Computed values

crystal & symmetry & theory & remark & result & measured \\
\hline
HfO2 & P42/nmc & DFT-HSE06 & - & calculated smallest valence-to-conduction band separation at the same k-point 6.45 eV; calculated energy gap including spin-orbit interaction 6.37 eV & HfO2 (phase not stated): smallest direct gap 5.9 eV, band gap 5.8 eV \\
GdScS3 & Pnma & DFT-HSE06 & - & calculated smallest valence-to-conduction band separation at the same k-point 2.90 eV & band gap 2.1 eV (optical band gap) \\
InB3O6 & C2 & r2SCANh & - & calculated smallest valence-to-conduction band separation at the same k-point 5.43 eV; calculated energy gap including spin-orbit interaction 5.12 eV; crystallographic density Dx 3.39 g/cc; energy above the convex hull of competing phases 42 meV atom⁻¹ & - \\
LaAgOS & P4/nmm & DFT-HSE06 & - & calculated smallest valence-to-conduction band separation at the same k-point 2.36 eV; crystallographic density Dx 6.50 g/cc; energy above the convex hull of competing phases -2 meV atom⁻¹ & density 6.3 g/cm³ (directly measured, not from X-ray cell, measured density) \\
Cd2TeO5 & C2/c & PBE0 & - & calculated smallest valence-to-conduction band separation at the same k-point 3.11 eV; crystallographic density Dx 6.93 g/cc; energy above the convex hull of competing phases 19 meV atom⁻¹ & - \\
PtTiO3 & P-1 & r2SCAN+U & - & calculated smallest valence-to-conduction band separation at the same k-point 0.81 eV & - \\
Mg2CdSeS2 & Cmc2_1 & DFT-HSE06 & - & calculated smallest valence-to-conduction band separation at the same k-point 3.44 eV; calculated energy gap including spin-orbit interaction 3.36 eV & - \\
Sn4Te3S & Pmn21 & DFT-HSE06 & - & calculated smallest valence-to-conduction band separation at the same k-point 0.32 eV & - \\
Cd4SeS3 & Pmn2_1 & HSEsol & - & calculated smallest valence-to-conduction band separation at the same k-point 1.94 eV; calculated energy gap including spin-orbit interaction 1.89 eV; crystallographic density Dx 5.10 g/cc; energy above the convex hull of competing phases 2 meV atom⁻¹ & - \\
CsSmSe4 & P4/nbm & DFT-HSE06 & 4f levels left out & calculated smallest valence-to-conduction band separation at the same k-point 1.99 eV & - \\
CdSc2S4 & Fd-3m & DFT-HSE06 & - & calculated smallest valence-to-conduction band separation at the same k-point 1.97 eV; calculated energy gap including spin-orbit interaction 1.94 eV & band gap 2.3 eV (spinel) \\
BiScO3 & R3c & DFT-HSE06 & - & calculated smallest valence-to-conduction band separation at the same k-point 4.49 eV; crystallographic density Dx 7.19 g/cc; energy above the convex hull of competing phases 37 meV atom⁻¹ & - \\
Bi2MgO6 & P42/mnm & DFT-HSE06 & - & calculated smallest valence-to-conduction band separation at the same k-point 1.21 eV; crystallographic density Dx 7.91 g/cc & optical gap 1.61 eV (diffuse reflectance) \\
Zn2GaO2N & Cmc2_1 & HSE06+D3 & - & calculated smallest valence-to-conduction band separation at the same k-point 2.70 eV; calculated energy gap including spin-orbit interaction 2.69 eV; crystallographic density Dx 5.92 g/cc; energy above the convex hull of competing phases 20 meV atom⁻¹ & - \\
SrAgSF & P4/nmm & DFT-HSE06 & - & calculated smallest valence-to-conduction band separation at the same k-point 2.28 eV; crystallographic density Dx 5.39 g/cc; energy above the convex hull of competing phases 5 meV atom⁻¹ & - \\
Cu2HgSnTeS3 & Cm & DFT-HSE06 & - & calculated smallest valence-to-conduction band separation at the same k-point 0.54 eV & - \\